[DFT (PBE)] W2MoO9 in Cmmm: formation energy = -2.1 eV/atom
[DFT-LDA] tungsten(IV) oxide (WO₂) in R3m, rhombohedral (remark: doubtful: it includes the strain energy of another functional's geometry): formation energy = -2.3 eV/atom; vs measured: WO2 (P21/c): formation enthalpy = -589.5 kJ/mol (298.15 K)
[DFT (PBE)] scandium vanadium silicide (Sc₂V₃Si₃) in Amm2, orthorhombic: formation energy = -0.6 eV/atom
[optB88-vdW] nickel manganese telluride (NiMn₃Te₄) in C2/m, monoclinic (remark: doubtful: it includes the strain energy of another functional's geometry): formation energy = 0.0 eV/atom
[r2SCAN meta-GGA] ordered Hf₀.₂₅Ti₀.₇₅O₂ in P2, monoclinic (remark: doubtful: it includes the strain energy of another functional's geometry): formation energy = -3.5 eV/atom
[MACE-MPA-0 (machine-learned potential)] GaScBN3 in P3m1: formation energy = -0.7 eV/atom
[vdW-DF-C09] WTiSe2Te2 in P-6m2: formation energy = -0.5 eV/atom
[PBE+D3] rhombohedral Sb2Se3 in R-3m: formation energy = -0.3 eV/atom; vs measured: Sb2Se3 (Pnma): formation enthalpy = -127.9 kJ/mol (powder, 298.15 K, direct-synthesis block calorimetry)
[DFT (PBE)] ordered Cd₀.₅Zn₀.₅Sc₂O₄ in F-43m, cubic (remark: doubtful: it includes the strain energy of another functional's geometry): formation energy = -2.9 eV/atom
[PBE+U] europium yttrium oxide (EuY₂O₄) in Fd-3m, cubic: formation energy = -3.8 eV/atom
[PBE+D3] cadmium tin oxide (CdSnO₂) in P4mm, tetragonal: formation energy = -1.1 eV/atom
[DFT-LDA] RuNi2Si6 in P-3m1 (remark: doubtful: it includes the strain energy of another functional's geometry): formation energy = -0.4 eV/atom
[r2SCAN meta-GGA] ordered W₀.₇₅Mo₀.₂₅S₁.₅Se₀.₅ in P3m1, trigonal (remark: doubtful: it includes the strain energy of another functional's geometry): formation energy = -0.8 eV/atom
[SevenNet-0 (machine-learned potential)] Zn-Mn compound Zn₃Mn in Pm-3m, cubic (remark: not the ground state): formation energy = 0.0 eV/atom
[DFT (PBE)] Ge1 N4 Si1 Sn1 in Pm, monoclinic (remark: doubtful: it includes the strain energy of another functional's geometry): formation energy = -0.1 eV/atom
[rev-vdW-DF2] Mo1 Se1 Te1 in P-6m2, hexagonal: formation energy = -0.4 eV/atom